Calculated properties

| Compound | Symmetry | Case | Functional | Result | measured |
|---|---|---|---|---|---|
| tungsten mononitride | No. 186 | carbon-for-nitrogen substitution (CN), 1/18 substitution | PBE | a-axis lattice constant 2.929 Å; unit-cell parameter c 6.413 Å; average bond length at the dopant site (4 nearest neighbors) 2.052 Å; volumetric strain based on volume per atom 0.424 % | - |
| SnSiO4 | No. 65 | bismuth-for-tin substitution (BiSn), +1% (001) epitaxial strain ({001} in tetragonal indexing), dopant fraction 1/4 | PBEsol | a-axis lattice constant 6.338 Å; b 6.501 Å; unit-cell parameter c 2.999 Å; average bond length at the dopant site (6 nearest neighbors) 2.157 Å; volumetric strain based on volume per atom 2.085 % | - |
| ScInCu2O4 | No. 10 | cadmium-for-indium substitution (CdIn), 1/4 substitution | PBEsol | a-axis lattice constant 5.651 Å; b 3.248 Å; unit-cell parameter c 6.017 Å; average bond length at the dopant site (6 nearest neighbors) 2.294 Å; volumetric strain based on volume per atom 0.417 % | - |
| L11 CoPt | No. 166 | - | PBE | a-axis lattice constant 2.704 Å; unit-cell parameter c 12.90 Å; density 15.49 g/cc; average distance from each atom to its closest neighbor 2.657 Å; shortest interatomic distance 2.657 Å | CoPt (phase not stated): density 15.7 g/cm³ (X-ray density) |
| GeSi2N4 | No. 6 | sulfur-for-nitrogen substitution (SN) (site 2 of 8), 1/16 substitution | PBEsol | a-axis lattice constant 7.794 Å; b 2.969 Å; unit-cell parameter c 7.920 Å; average bond length at the dopant site (3 nearest neighbors) 2.274 Å; volumetric strain based on volume per atom 2.384 % | - |
| hexagonal Pd2Ge | No. 189 | - | PBEsol | a-axis lattice constant 6.697 Å; unit-cell parameter c 3.415 Å; density 10.72 g/cc; average distance from each atom to its closest neighbor 2.521 Å; average distance between Ge and its 9 nearest neighbours 2.584 Å | a = 6.712, c = 3.408 Å (Fe2P type), density 10.69 g/cm³ (Fe2P type, X-ray density) |
| Bi2RuScO6 | R3 | Sn substituting for Bi (site 1 of 2), 1 in 6 | PBEsol | a-axis lattice constant 5.656 Å; unit-cell parameter c 13.81 Å; average bond length at the dopant site (6 nearest neighbors) 2.464 Å; volumetric strain based on volume per atom 0.147 % | - |
| ZrSnSi2O8 | No. 47 | - | PBEsol | a-axis lattice constant 2.953 Å; b 6.414 Å; unit-cell parameter c 6.570 Å; density 5.258 g/cc; average distance from each atom to its closest neighbor 1.886 Å; average distance between Zr and its 6 nearest neighbours 2.034 Å | - |
| Na6O2BrCl | No. 225 | sulfur-for-chlorine substitution (SCl), 1/4 substitution | r²SCAN | a-axis lattice constant 8.985 Å; average bond length at the dopant site (12 nearest neighbors) 3.064 Å; volumetric strain based on volume per atom -0.220 % | - |
| TaPtSe4 | P-3m1 | P substituting for Se (next to 3 Pt), 1 in 16 | rev-vdW-DF2 | a-axis lattice constant 3.607 Å; unit-cell parameter c 11.52 Å; average bond length at the dopant site (3 nearest neighbors) 2.372 Å; volumetric strain based on volume per atom -2.400 % | - |
| TiSiO4 | Cmmm | F substituting for O (next to 2 Si and 1 Ti), 25% F | PBE | a-axis lattice constant 6.190 Å; b 6.698 Å; unit-cell parameter c 2.842 Å; average bond length at the dopant site (3 nearest neighbors) 2.096 Å; volumetric strain based on volume per atom 5.413 % | - |
| Bi2Sb4Se2Te7 | P1 | Ge substituting for Bi (next to 2 Se and 4 Te), 1 in 4 | PBEsol | a-axis lattice constant 4.177 Å; b 10.21 Å; unit-cell parameter c 11.21 Å; average bond length at the dopant site (6 nearest neighbors) 2.938 Å; volumetric strain based on volume per atom -2.878 % | - |
| Zn3CdO4 | No. 6 | - | PBEsol | a-axis lattice constant 5.359 Å; b 3.293 Å; unit-cell parameter c 5.793 Å | - |
| GaInP2 | No. 31 | - | PBEsol | a-axis lattice constant 3.982 Å; b 6.942 Å; unit-cell parameter c 6.540 Å; density 4.528 g/cc; average distance from each atom to its closest neighbor 2.397 Å; shortest interatomic distance 2.345 Å | - |
| GeSSe | - | two-dimensional (2D) nanosheet | PBEsol | a-axis lattice constant 3.483 Å; thickness between the outermost atoms 2.895 Å | - |
| C15 HfZn2 | Fd-3m | - | PBEsol | a-axis lattice constant 7.234 Å | a = 7.32 Å (experimental value quoted from Drašner and Blažina) |